C6H6NO6PZn (P21/m): calculated and measured properties

Volume: calculated: r2SCAN+rVV10 10.08 Å³/atom | lab: 10.35 Å³/atom (293 K, diffraction)